Simulation summary

Q: What does MACE-MPA-0 (machine-learned potential) give for Sc5AlN6 (P2/m) (-2% uniaxial strain along [001])?
A: The energy relative to the unstrained cell is 5.714 meV/atom and the uniaxial stress, positive in tension is -8.283 GPa.

Q: What does PET-OMAD-S+D3(BJ) (machine-learned potential) give for monoclinic InGa$_7$Se$_4$S$_4$ (Cm)?
A: The bulk modulus is 39 GPa.

Task: estimate the vdW-DF-cx result for a two-dimensional (2D) nanosheet of titanium selenide (TiSe$_2$) (in-plane strain: -1.5%, biaxial).
Answer: work function 5.46 eV

Task: estimate the SevenNet-0 (machine-learned potential) result for tetragonal TiAgAl$_2$ intermetallic (P4/mmm) (pressure: 3 GPa).
Answer: volume 16.1 Å³/atom

Task: estimate the r²SCAN result for Lu3ZrSe4 (Pm-3m).
Answer: density 8.922 g/cm³, mean distance to the nearest neighbour 2.788 Å, lattice constant a 5.577 Å and mean distance from the Se site to its 6 nearest neighbours 2.788 Å

Task: estimate the PBEsol result for tetragonal In$_2$AsF (P4/nmm).
Answer: lattice constant a 3.903 Å, lattice constant c 11.40 Å, density 6.185 g/cm³ and mean distance to the nearest neighbour 2.599 Å

Task: estimate the PBEsol result for orthorhombic rubidium manganese telluride (Rb$_2$MnTe$_2$) (Ibam).
Answer: mean electron mass 4.99 m_e

Q: What does PET-OMat-S (machine-learned potential) give for orthorhombic AlBAsSb (Pmm2)?
A: The lowest optical phonon at the zone centre (negative if imaginary) is 96.10 cm⁻¹.

Task: estimate the EAM (force field) result for trigonal W$_3$MoFe$_8$ intermetallic (P3m1) (biaxially strained by -1% in the (10-10) plane).
Answer: volume 12.7 Å³/atom

In the lab, CaSe (Fm-3m) shows a smallest direct gap of 4.9 eV.
Task: estimate the PBE result for rocksalt CaSe.
Answer: computed smallest direct gap 3.161 eV

When CuGaO2 (phase not stated) at ambient pressure is measured, the optical gap is 3.6 eV (direct absorption edge, at F and L points).
Task: estimate the PBE result for orthorhombic copper gallium oxide (CuGaO$_2$) (Cmc2$_1$) (pressure: 10 GPa).
Answer: computed band gap 0.00 eV

Task: estimate the SCAN result for orthorhombic potassium tin arsenide (K$_2$SnAs$_2$) (Ibam).
Answer: hole mass (harmonic mean over directions) 1.395 m_e

Q: What does PBEsol give for Hf1 Nb1 O4 (R-3m)?
A: The density is 8.988 g/cm³, the mean distance to the nearest neighbour is 2.153 Å, the lattice constant a is 3.514 Å, the lattice constant c is 17.38 Å and the mean distance from the Nb site to its 8 nearest neighbours is 2.150 Å.

Q: What does MACE-MPA-0 (machine-learned potential) give for TmLa (P-6m2)?
A: The volume is 33.8 Å³/atom.

Task: estimate the PBE result for BaMnPBi (I4/mmm) (remark: not the ground state).
Answer: volume 27.8 Å³/atom

Task: estimate the PBE+D3(BJ) result for MoSSe (P-6m2) (+0.8% biaxial strain in the (0001) plane) (remark: doubtful).
Answer: static permittivity 14.2